Simulation summary

When cubic TaSi in #221 is calculated with GGA-PBE, the mean atomic volume is 15.7 Å³ per atom. We ran GGA-PBEsol on ZrCu2In in Fm-3m (remark: without LO-TO splitting) and found that its top zone-centre optical mode is 193 cm-1. When AlBN2 in P-4m2 is calculated with r²SCAN (remark: doubtful: it includes the strain energy of another functional's geometry), the formation energy referenced to the F-43m phases of BN and AlN is 352.3 meV/atom. When NbN (Fm-3m) is measured, the plasma energy is 8.89 eV (film, Drude-Lorentz fit to a published dielectric function) and the plasma energy is 7.17 eV (film, 295 K, Drude-Lorentz fit to published optical spectra). When delta′-NbN (under 4 GPa pressure) is calculated with GGA-PBEsol, the electronic DOS in a window of about ±0.2 eV centered on the Fermi energy is 0.198 states/eV per atom, the ⟨vF⟩ is 4.816 10⁵ m/s, the Drude ħω_p (rms average over x, y and z) is 3.525 eV, the ωp (basal plane) is 3.287 eV, the bare c-axis plasma frequency ωp,c is 3.959 eV and the ⟨ρλ⟩ (orientational average) is 20.46 10⁻¹⁶ Ω m². Measurements on unstrained Mg2Sn (Fm-3m) find a volume of 25.73 Å³/atom (diffraction). We ran optB88-vdW on antifluorite Mg2Sn (biaxially strained by +1.5% in the (001) plane) and found that its mean atomic volume is 26.7 Å³ per atom. We ran CHGNet 0.3.0 (machine-learned potential) on trigonal InAlN2 in #156 and found that its mean atomic volume is 13.3 Å³ per atom. We ran PET-MAD-S 1.6 (machine-learned potential) on α-Ti ((0001) plane strained biaxially by +1.6%, remaining dimensions unchanged) (remark: without LO-TO splitting) and found that its top zone-centre optical mode is 183 cm-1. When Zr3Al (Pm-3m) is measured, the volume is 21.18 Å³/atom (diffraction). When cubic Zr3Al in #221 is calculated with LDA, the mean atomic volume is 19.7 Å³ per atom. We ran GGA-PBEsol on hexagonal Ti2CGe in #194 (in the Ti2CS lattice) and found that its mean distance to the closest neighbouring atom is 2.211 Å and its average distance from the Ge site to its 6 nearest neighbors is 2.521 Å. We ran r²SCAN on dolomite CaMgC2O6 in #148 (under 8 GPa pressure) and found that its theoretical min. direct gap is 6.199 eV. We ran PET-MAD-S 1.6 (machine-learned potential) on rhombohedral ScAlN2 in #160 (ε_[1-100] = +1.6%, uniaxial) and found that its mean atomic volume is 12.5 Å³ per atom. We ran GGA-PBEsol on Zr2HfCN2 in I4/mmm and found that its formation enthalpy is -1.65 eV atom⁻¹.